DFT results

Cd2ZnTe3 in I-4m2, (100) surface, 9.0 Å film by PBEsol => ionization energy 5.21 eV
Ba$_{2}$SrHfTi$_{2}$O$_{9}$ in Cmmm, no. 65 by r2SCAN => enthalpy of formation -3.55 eV per atom
zinc-blende GaAs in F-43m, (110) surface, 6.0 Å film by LAK => ionization energy 5.29 eV; vs experiment: ionisation energy 5.56 eV (single crystal, (110) face, cleaved surface, photoelectric yield)
GeSn$_{2}$N$_{4}$ in Pm, no. 6, S$_\text{N}$ (site 8 of 8), 1 in every 16 substituted by PET-OMat-S (machine-learned potential) => substitutional energy 0.67 eV
WC-type NbN in P-6m2, (11-20) surface, 5.9 Å film by r2SCAN => work function Φ 4.10 eV; vs experiment: NbN (phase not stated): work function 3.92 eV
PtPdNi2Si4 in Pm, Co substituting for Pt, 1 in 4 by PBE => substitutional energy 0.10 eV
Cd$_{3}$Hg$_{2}$Zn$_{2}$Te$_{7}$ in R3m, no. 160, Sb$_\text{Te}$ (site 3 of 7), 4.76% Sb-doped by PBE+D3 (remark: doubtful) => total magnetization of the cell 0.456 Bohr magnetons, largest single-site spin moment (m$_{max}$) 0.109 Bohr magnetons
Sb$_{2}$Se$_{2}$S in Pnma, no. 62 by MACE-MPA-0+D3(BJ) (machine-learned potential) => atomic volume 26.5 Å³/atom
B2 CoAl in Pm-3m, no. 221 by PBEsol => a-axis length 2.823 Å, ρ$_{calc}$ 6.343 g cm⁻³, average nearest-neighbour interatomic distance 2.445 Å, smallest interatomic separation 2.445 Å; vs experiment: a = 2.86 Å, density 6.04 g/cm³ (given as specific gravity)
In5P2Sb3 in Imm2, (100) surface, 6.6 Å film by PET-MAD-S 1.6 (machine-learned potential) => specific surface energy 0.55 J m⁻²
ordered GeS$_{0.5}$Se$_{0.5}$ in Pmc2$_{1}$, no. 26, sheet, 1L by r2SCAN => ionization energy 4.94 eV; vs experiment: GeS0.5Se0.5 (alloy, Pnma): ionisation energy 5.6 eV (XPS)
Ge3Si5 in Amm2 by PBEsol => atomic volume 20.9 Å³/atom
ordered ZnS$_{0.8}$Te$_{0.2}$(100) surface in I-4m2, no. 119, 3.9 Å thick film by r2SCAN+D3(BJ) => ionization energy 5.14 eV
SrCaAsI in Pmm2, no. 25, neutral Va$_\text{Ca}$, 32-atom supercell, elemental reference states by PET-MAD-S 1.6+D3(BJ) (machine-learned potential) => defect formation energy 2.45 eV
GeCrTe$_{3}$, sheet by MS2 => electron affinity 4.66 eV
HfSnS$_{2}$Se$_{2}$ in P2/m, no. 10, sheet, 2-layer-thick film by rVV10 => work function Φ 5.98 eV
Ba4HgCdSn2 in R-3m, (10-10) surface, 3.5 Å film by r2SCAN+rVV10 => ionization energy 2.59 eV
ordered MoS$_{1.75}$Se$_{0.25}$ in P3m1, no. 156 by GFN1-xTB (tight binding) (remark: doubtful: it relaxed to a cell whose proportions differ from the given one's by over 8%) => isotropic shear modulus μ (Hill approximation) 23.73 GPa, modulus of elasticity (Hill average) 61.77 GPa, elastic stiffness c11 145.7 GPa, elastic stiffness c12 41.74 GPa
Si$_{4}$GeC$_{3}$ in P-43m, no. 215 by PBE => mean density of states in a window of roughly ±0.4 eV centred on E$_{F}$ 0.110 states/eV per atom
GaAl$_{6}$PAs$_{6}$ in P1, no. 1, neutral P$_\text{As}$ (site 6 of 6), cell size N$_{atoms}$ = 28 by HSE06@PBE => calculated width of the largest electronic gap close to E$_{F}$ 2.085 eV, calculated energy gap between occupied and unoccupied states 2.085 eV
ordered Mg$_{0.5}$Zn$_{0.5}$Se(11-20) surface in P3m1, no. 156, 10.2 Å thick film by HSE06@PBE => calculated lowest direct band-gap energy E$_{dir}$ 3.270 eV
Ge4Se3S, sheet by PBE => average nearest-neighbour interatomic distance 2.492 Å, thickness between the outermost atoms 2.594 Å, a-axis length 7.850 Å, lattice parameter b 8.534 Å, average distance from Se to its 3 nearest neighbors 2.622 Å, average distance from S to its 3 nearest neighbors 2.473 Å
ordered Ge$_{1.5}$Si$_{1.5}$N$_{4}$ in Pm, no. 6, Sb$_\text{Ge}$ (site 2 of 3), 1 in every 6 substituted by PBEsol => substitutional energy 4.31 eV
WMo$_{2}$Si$_{6}$(001) surface in C222, no. 21, 19.7 Å thick film by PET-OMAD-S (machine-learned potential) => specific surface energy 1.82 J m⁻²
CoPd(100) surface in Pmmn, no. 59, 7.9 Å thick film by r2SCAN => work function Φ 4.41 eV
MgCd$_{3}$S$_{2}$Te$_{2}$(11-20) surface in R3m, no. 160, 10.8 Å thick film by r2SCAN (remark: doubtful: it includes the strain energy of another functional's geometry) => specific surface energy 0.29 J m⁻²
L10 NiFe(101) surface in P4/mmm, no. 123, 6.2 Å thick film by r2SCAN+rVV10 => work function Φ 4.98 eV
Pt$_{3}$Cu(110) surface in Pmmm, no. 47, 9.0 Å thick film by PBE => average nearest-neighbour interatomic distance 2.700 Å, film thickness measured between the outermost atomic centers 6.836 Å, smallest interatomic separation 2.674 Å
Cu$_{3}$TaTeSe$_{3}$ in R3m, no. 160 by PET-OMat-S+D3(BJ) (machine-learned potential) => B$_{0}$ 38 GPa
MgSb$_{2}$ in P2$_{1}$/m, no. 11 by PBEsol => a-axis length 4.579 Å, lattice parameter b 4.033 Å, lattice parameter c 8.443 Å, ρ$_{calc}$ 5.713 g cm⁻³, average nearest-neighbour interatomic distance 2.929 Å, lattice angle β of the conventional cell 93.05 degrees
YLuSi$_{2}$O$_{7}$ in C2, no. 5 by PBE => calculated width of the largest electronic gap close to E$_{F}$ 4.926 eV, calculated energy gap between occupied and unoccupied states 4.926 eV
Zr2InC MAX phase in P63/mmc, (11-20) surface, 8.3 Å film by PBEsol => calculated VBM–CBM gap 0.00 eV